crystal, space group, case, method, result, measured
NaMo6Se8, R-3, -, PBEsol, cell parameter a 9.474 Å; unit-cell parameter c 11.72 Å; ρ 6.728 g/cm3; average nearest-neighbor distance ⟨dNN⟩ 2.536 Å; minimum first-shell coordination distance d_min of Mo 2.506 Å; longest Mo–X distance (X = first-shell neighbor) 2.743 Å, "a = 9.572, c = 11.716 Å (300 K, diffraction)"
HfSnS4, P-3m1, 0.5 GPa, PBE+D3(BJ), cell parameter a 3.623 Å; unit-cell parameter c 11.45 Å; ρ 5.427 g/cm3; average nearest-neighbor distance ⟨dNN⟩ 2.554 Å; minimum first-shell coordination distance d_min of Hf 2.540 Å; longest Hf–X distance (X = first-shell neighbor) 2.540 Å, -